## monoclinic HfO2 [P21/c]
PBE results
shortest Hf–neighbor distance in the first coordination shell: 2.045 Å
d_max from Hf to its first coordination shell: 2.256 Å

## ordered SnS0.5Se0.5, freestanding sheet
optB88-vdW results
remark: doubtful: the k-points may have missed a band edge, or a crossing of bands
E_vac − E_CBM: 3.4 eV

## LiBiO3 (lithium bismuthate) [R3c, rhombohedral], keeping the LiNbO3 lattice
MACE-MPA-0 (machine-learned potential) results
wavenumber of the lowest-lying optical phonon at the Brillouin zone centre (negative if imaginary): 136.3 1/cm

## PbSrTi2O6 [Fm-3m, cubic]
PBE results
remark: doubtful: it includes the strain energy of another functional's geometry
ΔEf: -2.7 eV per atom

## Cs3LaI3Br3 [R3m], at 1 GPa
PBEsol results
volume: 48 A^3/atom

## Ag2Ge2O3 [R-3m, rhombohedral], under 4.5 GPa pressure
PBEsol results
lattice parameter a: 5.488 Å
unit cell dimension c: 10.91 Å
crystallographic density Dx: 7.156 g/cc
mean distance to the closest neighbouring atom: 2.060 Å
shortest Ag–neighbor distance in the first coordination shell: 2.412 Å
d_max from Ag to its first coordination shell: 2.744 Å

## Zn2Al2O5 [P63/mmc, hexagonal], under 12 GPa pressure
rigid-ion Morse (force field) results
volume: 10 A^3/atom

## PbHg2ZnTe4 [Pmm2, orthorhombic], -0.5% equibiaxial strain in (001)
PBE results
remark: doubtful: the gap is so narrow that the bands may be crossed or inverted
calculated min. direct gap: 0.636 eV

## ordered Hf0.5Zr0.5Se2 [P-3m1, trigonal], +0.75% equibiaxial strain in (0001)
PBE+D3(BJ) results
lattice parameter a: 3.756 Å
unit cell dimension c: 12.08 Å
crystallographic density Dx: 6.590 g/cc
mean distance to the closest neighbouring atom: 2.682 Å
shortest Zr–neighbor distance in the first coordination shell: 2.689 Å
d_max from Zr to its first coordination shell: 2.689 Å

## SnSb2Te4, freestanding sheet, under an in-plane biaxial strain of +1.6%
HSE06 results
remark: doubtful: the step to a band edge, which was taken from another method's bands, may not hold here
ionization energy: 5.3 eV

## TiWNi2 [P4/mmm, tetragonal]
PET-OMat-S (machine-learned potential) results
remark: without LO-TO splitting
highest Γ-point phonon frequency: 238 1/cm

## B2 cobalt monosilicide
PW91 results
volume: 11 A^3/atom

## NbReS4, freestanding sheet, under an in-plane biaxial strain of +2.4%
HSE06@PBE results
ionization energy: 5.8 eV

## Hf2NbO6 [P-3m1, trigonal], uniaxial [0001] strain of -1.2%
PBE results
lattice parameter a: 3.579 Å
unit cell dimension c: 8.689 Å
crystallographic density Dx: 9.403 g/cc
mean distance to the closest neighbouring atom: 2.177 Å
shortest Hf–neighbor distance in the first coordination shell: 2.188 Å
d_max from Hf to its first coordination shell: 2.195 Å

## Ta2W2Mo [Fmm2]
PBEsol results
density of states N(E) averaged over approximately EF ± 0.2 eV: 0.550 states/eV per atom

## Cs2PbGeI6 [Fm-3m, cubic]
r2SCAN results
wavenumber of the lowest-lying optical phonon at the Brillouin zone centre (negative if imaginary): -28.84 1/cm

## Li3SrAlTe4 [P-43m], +2% biaxial strain in the (001) plane
PBE results
volume: 32 A^3/atom

## CdSiS3, sheet
rev-vdW-DF2 results
density of states N(E) averaged over approximately EF ± 0.2 eV: 0.326 states/eV per atom

## In3GaP4 [P3m1]
HSE06+D3(BJ) results
calculated min. direct gap: 1.360 eV
experiment: In0.75Ga0.25P (P63mc): band gap 1.6 eV (nanostructure, 10 K, photoluminescence assigned to band-to-band emission)

## TaWAl6 [P4/mmm, tetragonal]
PET-OMat-S (machine-learned potential) results
ΔEf: 0.0 eV per atom

## SnGeBi4Se8 [C2/m, monoclinic]
rVV10 results
crystallographic density Dx: 6.806 g/cc
mean distance to the closest neighbouring atom: 2.911 Å
lattice parameter a: 26.33 Å
b: 4.218 Å
unit cell dimension c: 7.321 Å
cell angle beta (conventional cell): 95.41 degrees

## Mo6PbSe4S4 [P-1], +0.5% biaxial strain in the (001) plane
PBE results
calculated E_gap: 0.0 eV

## NbWS2Se2, sheet, -0.75% biaxial strain in its plane
GFN1-xTB (tight binding) results
remark: doubtful: it relaxed to a cell whose proportions differ from the given one's by over 8%
density of states N(E) averaged over approximately EF ± 0.2 eV: 0.361 states/eV per atom
energy difference ΔE with respect to the unstrained lattice: 0.938 meV per atom
mean in-plane 2D stress (positive = tensile): -0.845 N/m

## Ti3Mo3Al4 [Amm2], +2.25% shear strain between [001] and [100]
r2SCAN results
density of states N(E) averaged over approximately EF ± 0.2 eV: 0.368 states/eV per atom

## MgAl [P4/mmm, tetragonal]
PET-OMAD-S (machine-learned potential) results
ΔE relative to the R-3m configuration: -29.27 meV per atom

## FeCoNi2 [R-3m, rhombohedral]
PBEsol results
ΔEf: 0.0 eV per atom

## hexagonal GST124
MACE-MPA-0 (machine-learned potential) results
remark: doubtful: it includes the strain energy of another functional's geometry
ΔEf: 0.0 eV per atom
experiment: formation enthalpy -79.14 kJ/mol (layered tetradymite-like, 298 K, silver-saturated, extrapolated from 455-505 K, EMF of galvanic cells)

## FePtPd2 [Fm-3m, cubic], under 8 GPa pressure
WC results
magnetic moment per atom: 0.9 μ_B/atom

## PbSnSe3, freestanding sheet, uniaxial strain εyy = +2.4%, y in-plane and ⊥ shortest lattice vector
rev-vdW-DF2 results
mean distance to the closest neighbouring atom: 2.793 Å
distance between the outermost atomic planes: 7.158 Å
shortest Se–neighbor distance in the first coordination shell: 2.771 Å
d_max from Se to its first coordination shell: 2.851 Å
lateral strain ε_lat (in-plane): -0.578 %

## Mg2CdZn3O6 [P3m1, trigonal], +2% equibiaxial strain in (11-20)
PBE results
out-of-plane strain ε⊥ for the (11-20) orientation: -1.484 %

## GeSi11 [Pmm2, orthorhombic]
r2SCAN results
lattice parameter a: 3.860 Å
b: 11.59 Å
unit cell dimension c: 5.451 Å
crystallographic density Dx: 2.600 g/cc
mean distance to the closest neighbouring atom: 2.357 Å

## CuPt-ordered Ga2PAs [R3m], +2% uniaxial strain along [11-20], other dimensions held
PBE0@PBE results
calculated E_gap: 1.9 eV
experiment: unstrained GaP0.5As0.5 (alloy, F-43m): band gap 2.05 eV